crystal & space group & system & functional & remark & result & observed \\
\hline
Sr$_{3}$Al$_{3}$Si$_{2}$VO$_{14}$ & P321 & - & GGA-PBEsol & doubtful & m$_{e}$* 2.31 m_e & - \\
GdSH & P4/nmm & at 4 GPa & BEEF-vdW & - & atomic volume 15.5 Å³/atom & - \\
VHfCN & R3m & -0.75% uniaxial strain along [1-100] & PET-MAD-S 1.6 (machine-learned potential) & - & atomic volume 10.4 Å³/atom & - \\
NbCo4Ag5 & P4/mmm & - & GGA-PBEsol & - & calculated band gap E$_{g}$ 0.00 eV & - \\
Pt$_{7}$Ge & Fm$\bar{3}$m & - & PET-OMat-S (machine-learned potential) & - & E$_{form}$ -0.15 eV/atom & - \\
P$_{2}$Ir$_{2}$O$_{7}$ & Fd$\bar{3}$m & - & GGA-PBEsol & - & E$_{form}$ -0.75 eV/atom & - \\
MgPd$_{4}$Ag$_{4}$ & I4/mmm & +1.5% biaxial strain in the (110) plane & GGA-PBEsol & - & atomic volume 15.7 Å³/atom & - \\
Sc$_{2}$AsTe & P6$_{3}$/mmc & - & HSE12 & - & calculated band gap E$_{g}$ 0.00 eV & - \\
CdGeIn$_{2}$O$_{5}$ & P3m1 & - & DFT-LDA & - & E$_{form}$ -1.41 eV/atom & - \\
ordered Rb$_{1.5}$K$_{0.5}$ZnPb & Pm & -2.25% biaxial strain in the (001) plane & HSE & - & calculated band gap E$_{g}$ 0.57 eV & - \\
Fe$_{3}$Se$_{4}$ & C2/m & -2% uniaxial strain along [100] & GGA-PBEsol & - & magnetization M 0.29 μB per atom & unstrained Fe3Se4 (ordered NiAs type, C2/m): saturation moment per atom 0.0986 μB \\
SrAg$_{2}$Pd & Cmcm & - & GGA-PBEsol & - & atomic volume 21.3 Å³/atom & - \\
V$_{3}$Cr$_{2}$Al & P4/mmm & - & PET-OMat-S (machine-learned potential) & - & VRH shear modulus G 54.96 GPa; Hill Young's modulus E$_{H}$ 149.4 GPa; elastic tensor component C$_{11}$ 297.1 GPa; elastic tensor component C$_{12}$ 116.5 GPa; elastic tensor component C$_{13}$ 129.8 GPa; elastic tensor component C$_{33}$ 249.2 GPa & - \\
Co$_{4}$NiAl$_{3}$ & P4mm & +2.25% shear strain between [001] and [100] & r²SCAN & - & magnetization M 0.67 μB per atom & - \\
Cs$_{2}$FeBrF$_{6}$ & I4/mmm & +1.2% uniaxial strain along [110] & HSE & - & atomic volume 20.8 Å³/atom & - \\
Ti2TaVN2 & P4mm & -1.5% biaxial strain in the (100) plane & GGA-PBEsol & - & atomic volume 11.5 Å³/atom & - \\
AgZn$_{2}$GaSe$_{4}$ & Pm & - & PET-OMat-S (machine-learned potential) & - & atomic volume 24.9 Å³/atom & - \\
PtPdGeSi & Pm & +1% uniaxial strain along [001] & r²SCAN & - & lattice constant a 5.708 Å; b-axis lattice constant 3.557 Å; cell length c 6.175 Å; ρ 10.65 g/cm^3; nearest-neighbor distance averaged over all atoms 2.462 Å; minimum first-shell distance around Pt 2.400 Å & - \\
RbGeCl3 & R-3 & - & HSE & - & calculated minimum direct energy gap 5.212 eV & RbGeCl3 (P21/m): optical gap 3.9 eV (powder, UV-visible absorption edge) \\
Li$_{6}$UO$_{6}$ & R$\bar{3}$m & +2% biaxial strain in the (0001) plane & r2SCAN+D4 & - & strain energy E$_{s}$ 5.272 meV atom⁻¹; mean in-plane stress σ$_{∥}$ (positive = tensile) 3.630 GPa & - \\
Ba$_{2}$Bi$_{2}$O$_{7}$ & C2/m & -1.2% biaxial strain in the (010) plane & evGW0@r2SCAN & - & calculated band gap E$_{g}$ 3.28 eV & - \\
C14H9I & Pnma & at 3 GPa & HSE06+D3(BJ) & without LO-TO splitting & highest Γ-point phonon frequency 3254 1/cm & - \\
Ga$_{2}$S$_{3}$ & Cm & +1.6% uniaxial strain along [001] & r²SCAN & - & b-axis lattice constant 3.673 Å; cell length c 9.119 Å; ρ 3.227 g/cm^3; nearest-neighbor distance averaged over all atoms 2.241 Å; minimum first-shell distance around Ga 2.186 Å; longest Ga bond length in the first coordination shell 2.378 Å & unstrained Ga2S3 (α, monoclinic, Cc): density 3.74 g/cm³ \\
Re$_{3}$Fe$_{3}$Ga$_{2}$ & Pmmm & on the lattice of Mn3Fe3Ga2 & r²SCAN & doubtful & R at 589 nm 63.48 %; n at 589 nm 3.467; extinction coefficient at 589 nm 4.245; n at 193 nm 1.578; extinction coefficient at 193 nm 2.192 & - \\
TiV$_{5}$C$_{4}$ & P4/m & - & SevenNet-l3i5 (machine-learned potential) & - & VRH shear modulus G 44.33 GPa; Hill Young's modulus E$_{H}$ 124.2 GPa; elastic tensor component C$_{11}$ 301.7 GPa; elastic tensor component C$_{12}$ 203.7 GPa; elastic tensor component C$_{13}$ 124.6 GPa; elastic tensor component C$_{33}$ 362.1 GPa & - \\
ordered SnSe$_{0.5}$Te$_{0.5}$ & - & sheet, -1.2% biaxial strain in its plane & GGA-PBEsol & - & VBM depth below vacuum 3.96 eV & - \\
Sr$_{3}$PtAl$_{2}$InSb$_{2}$ & Amm2 & - & r²SCAN & - & E$_{form}$ -0.83 eV/atom & - \\
MnBi$_{2}$AlO$_{6}$ & R3 & - & GGA-PBEsol & - & E$_{form}$ -1.77 eV/atom & - \\
AuCu3-type LaSn$_{3}$ & - & - & DFT-LDA & - & atomic volume 25.8 Å³/atom & volume 27.17 Å³/atom (diffraction) \\
Na$_{2}$ScH$_{5}$ & P4/mmm & - & N12 & - & atomic volume 15.5 Å³/atom & - \\
VNbO5 & P4/nmm & -0.75% uniaxial strain along [100] & r2SCAN+rVV10 & doubtful & m$_{e}$* 1.57 m_e & - \\
TiTaFeCo & F$\bar{4}$3m & - & MACE-MPA-0 (machine-learned potential) & - & atomic volume 13.8 Å³/atom & - \\